First-principles data

compound & space group & case & lab value & functional & volume [Å³/atom] \\
\hline
In5N4 & R-3m & - & - & HSE06+D3(BJ) & 14 \\
BaMg2O3 & Immm & at 12 GPa & - & r²SCAN+D3(BJ) & 12 \\
RbCsHOCl & P1 & - & - & MACE-MPA-0 (machine-learned potential) & 29 \\
vanadium(IV) sulfide & P6_3mc & - & - & rVV10 & 18 \\
Pt3Ge2 & Cmcm & - & Pt3Ge2 (Pnma): volume = 15.83 Å³/atom (diffraction) & HISS & 16 \\
Sn3GeS2Se6 & P3m1 & under biaxial strain of +1.6% in the (0001) plane & - & LDA & 23 \\
Al3CuNiCo & P3m1 & under biaxial strain of +1.6% in the (11-20) plane & - & SevenNet-0 (machine-learned potential) & 12 \\
Co5Fe & P-62m & - & - & GGA-PBEsol & 11 \\
Pt2Mo & Immm & -2% axial strain in the [010] direction & unstrained Pt2Mo (Immm): volume = 15.06 Å³/atom (diffraction) & HSEsol+SOC & 15 \\
Ta3MoSiP3 & Amm2 & - & - & PET-OMAD-S (machine-learned potential) & 15 \\
aluminium orthovanadate & Cmcm & - & - & PET-MAD-S 1.6 (machine-learned potential) & 11 \\
ZnCu6Mo & P4/mmm & - & - & r²SCAN+rVV10 & 12 \\
Pb3As4 & P-43m & - & - & r²SCAN & 30 \\
AlPtO4 & Cmmm & - & - & rSCAN & 10 \\
SnHgAg2S2Se2 & C2 & - & - & GGA-PBEsol & 26 \\
Ir3V & Pm-3m & - & volume = 13.85 Å³/atom (diffraction) & TM & 14 \\